First-principles data

| Crystal | Symmetry | System | Functional | Remark | Atomic volume [Å³/atom] | lab value |
|---|---|---|---|---|---|---|
| As3SbTa5 | Cm, #8 | - | DFT-PBEsol | - | 19 | - |
| PdPtSn8 | C222, #21 | [100] axis strained uniaxially by +1% | DFT-PBE | - | 25 | - |
| As2In3P | P3m1, #156 | - | PET-OMAD-S (machine-learned potential) | - | 27 | - |
| K3Bi (potassium bismuthide) | Fm-3m, #225 | at p = 2 GPa | DFT-r2SCAN | - | 35 | K3Bi (P63/mmc) at ambient pressure: volume 45.17 Å³/atom (diffraction) |
| Al2CuNi | P4/mmm, #123 | [001] axis strained uniaxially by +2% | DFT-PBEsol | - | 12 | - |
| N3Nb2Ta | Cm, #8 | [010] axis strained uniaxially by +1.5% | DFT-PBEsol | - | 11 | - |
| SiC | P3m1 | -1.2% biaxial strain in the (10-10) plane | PET-MAD-S 1.6 (machine-learned potential) | - | 10 | unstrained SiC (R3m): volume 10.33 Å³/atom (diffraction) |
| O7Sb2Sn2 | Fd-3m, #227 | - | DFT-r2SCAN | - | 13 | - |
| hydrogen bromide phase III | - | - | r2SCAN+D3(BJ) | doubtful | 22 | volume 23.36 Å³/atom (diffraction) |
| PbHfO3 (lead hafnate) | P4mm, #99 | - | PET-MAD-S 1.6 (machine-learned potential) | - | 14 | PbHfO3 (Pbam): volume 14.10 Å³/atom (100 K, diffraction) |
| cubic BZO | - | [111] axis strained uniaxially by +0.8% | vdW-DF2 | - | 16 | unstrained BaZrO3 (Pm-3m): volume 14.73 Å³/atom (diffraction) |
| Ca4ZnO5 | I4/mmm | - | PET-OMat-S (machine-learned potential) | - | 13 | - |
| NaBiO2 | R-3m | +3% biaxial strain in the (10-10) plane | SevenNet-0+D3(BJ) (machine-learned potential) | - | 16 | unstrained NaBiO2 (C2/c): volume 15.60 Å³/atom (diffraction) |
| Dy2O2Te (dysprosium oxytelluride) | I4/mmm, #139 | (001) biaxial strain, ε = +1.5% | DFT-PBE | - | 20 | unstrained Dy2O2Te (I4/mmm): volume 19.09 Å³/atom (diffraction) |
| ZrW2 | Fd-3m | - | DFT-r2SCAN | - | 18 | volume 18.51 Å³/atom (diffraction) |
| Ge4Si3Sn | Pmm2, #25 | - | DFT-PBE | - | 24 | - |
| Hg3Se2Te | P-3m1, #164 | - | PET-OMat-S (machine-learned potential) | - | 26 | - |
| Co3Cu | P-6m2, #187 | - | SevenNet-0 (machine-learned potential) | - | 11 | - |
| Co3Cu3Fe2 | P4mm, #99 | (001) biaxial strain, ε = +2.4% | EAM (force field) | - | 12 | - |
| CoCu | Cmmm, #65 | - | SevenNet-0 (machine-learned potential) | - | 11 | - |
| AgO2Y | P6_3/mmc, #194 | (0001) biaxial strain, ε = +1.2% | optB88-vdW | - | 17 | - |
| AgCl6Cs2Y | Fm-3m, #225 | (001) biaxial strain, ε = -2% | SevenNet-l3i5 (machine-learned potential) | - | 32 | - |
| rock-salt yttrium bismuthide | - | - | MACE-MPA-0 (machine-learned potential) | - | 32 | - |
| Cd4S3Se | P3m1, #156 | - | DFT-PBE | - | 27 | - |
| Al2AsGa3Sb4 | Cm, #8 | (001) biaxial strain, ε = -2% | MACE-MPA-0+D3(BJ) (machine-learned potential) | - | 27 | - |
| NbO4Sb | Cmmm, #65 | - | PET-OMat-S (machine-learned potential) | - | 14 | NbO4Sb (Pna21): volume 13.47 Å³/atom (diffraction) |
| Pt3PdGeSi3 | Pm | - | DFT-r2SCAN | - | 15 | - |
| AsBGaSb | R3m, #160 | at p = 1 GPa | DFT-PBEsol | - | 19 | - |
| Mo2N5Zr3 | R-3m, #166 | (0001) biaxial strain, ε = -1% | PET-MAD-S 1.6 (machine-learned potential) | - | 11 | - |
| rutile (titania) | - | - | DFT-PBEsol | - | 10 | volume 10.40 Å³/atom (diffraction) |
| Au4Cu3PdSn4 | C2/m, #12 | at p = 1.5 GPa | DFT (LDA) | - | 17 | - |
| AlGa3Sb4 | R3m, #160 | - | PET-OMat-S (machine-learned potential) | - | 30 | - |